[PBE0@PBE] wurtzite ZnS (P63mc), +1.5% biaxial strain in the (0001) plane: computed E_gap = 4.13 eV; vs experimental value: unstrained ZnS (2H, P63mc): band gap = 3.91 eV (2 K, gap at Gamma)
[DFT-PBE] Al2NbRu3 intermetallic (No. 123): computed E_gap = 0.00 eV
[DFT-PBEsol] palladium ditelluride (No. 164), (0001)-plane biaxial strain: +2.4%, cell clamped out of plane: computed E_gap = 0.00 eV; vs experimental value: unstrained PdTe2 (C6, P-3m1): band gap = 0 eV (a metal, no gap)
[HSE06@PBE] AlBP2 (No. 160), under uniaxial strain of +0.8% in the [0001] direction: computed E_gap = 1.14 eV
[PBE+rVV10L] cassiterite (tin(IV) oxide), (001)-plane biaxial strain: -2.4%, cell clamped out of plane: computed E_gap = 1.40 eV; vs experimental value: unstrained SnO2 (tetragonal, P42/mnm): band gap = 3.54 eV (300 K)
[DFT-PBE] 2H-carborundum, (10-10)-plane biaxial strain: -2.25%, cell clamped out of plane: computed E_gap = 2.18 eV; vs experimental value: unstrained SiC (2H, P63mc): band gap = 3.2 eV
[HSEsol] cubic aluminium antimonide: computed E_gap = 1.76 eV; vs experimental value: band gap = 1.6 eV (300 K)
[GLLB-SC] anatase (titanium(IV) oxide), +4.5% equibiaxial strain in (110): computed E_gap = 4.24 eV; vs experimental value: unstrained TiO2 (anatase, I41/amd): band gap = 3.2 eV (bulk)
[revPBE] zinc-blende boron monophosphide (No. 216), under uniaxial strain of -1% in the [111] direction: computed E_gap = 1.23 eV; vs experimental value: unstrained BP (F-43m): band gap = 2.1 eV
[PBE0] scandium aluminum nitride (ScAl2N3) (No. 156), under uniaxial strain of +2% in the [0001] direction: computed E_gap = 4.86 eV
[GW (G₀W₀@PBE)] beryllium telluride (No. 216), +1.6% equibiaxial strain in (001): computed E_gap = 2.58 eV; vs experimental value: unstrained BeTe (zincblende, F-43m): band gap = 2.7 eV
[HSE06@PBE] ZrSiC2 (R3m), +2.25% uniaxial strain along [0001], other dimensions held: computed E_gap = 1.72 eV